Computed values

DFT (r2SCAN) gives orthorhombic Hf₂N₆Nb₃Ru in Amm2, no. 38 an E_f of -1.09 eV/atom.
MS-PBEl predicts that Cr3Si-type PtV₃ has an average DOS within approximately ±0.2 eV of the Fermi level of 1.355 states/eV per atom.
rSCAN gives cubic BaBiO₆SnSr in F-43m, no. 216 an average DOS within approximately ±0.2 eV of the Fermi level of 0.109 states/eV per atom.
r2SCAN-L predicts that orthorhombic Ba₅O₁₄SrTi₄ in Amm2, no. 38 has an effective mass of electrons of 0.69 mₑ.
DFT (PBEsol) gives CuCdAlO3 in Cm a mean atomic volume of 12.3 Å³ per atom.
mBEEF gives LaCdPO in R-3m (remark: doubtful: it includes the strain energy of another functional's geometry) an E_f of -1.98 eV/atom.
DFT (r2SCAN) predicts that monoclinic Ba₂GaInO₅ in Cm, no. 8 has an effective mass of electrons of 0.35 mₑ.
hybrid DFT (HSE06) gives tetragonal MnNi₃Pd in I4mm, no. 107 a theoretical band gap of 0.00 eV.
EV93 gives La3MnSb5 in P63/mcm (on the lattice of La3TiSb5) a net spin moment of 0.39 μB per atom.
HSE06@PBE predicts that cubic Cs₂I₆Pt in Fm-3m, no. 225 (+0.75% (111) biaxial strain) has a theoretical band gap of 1.30 eV. Experiment gives unstrained Cs2I6Pt (Fm-3m) a band gap of 1.3 eV (powder, experimental gap).
DFT (PBEsol) predicts that tetragonal Al₅Sr₂Zn₃ in P-4m2, no. 115 (-3% (110) biaxial strain) has an E_strained − E_unstrained of 14.45 meV/atom and a mean biaxial stress (tension positive) of -3.835 GPa.
MACE-MPA-0 (machine-learned potential) gives TiNb2AlC2 in P63/mmc an isotropic shear modulus μ (Hill approximation) of 128.0 GPa, a Young's modulus (Voigt–Reuss–Hill average) of 322.3 GPa, an elastic constant C11 of 395.6 GPa, an elastic constant C12 of 148.2 GPa, an elastic constant C13 of 136.9 GPa and an elastic constant C33 of 368.5 GPa.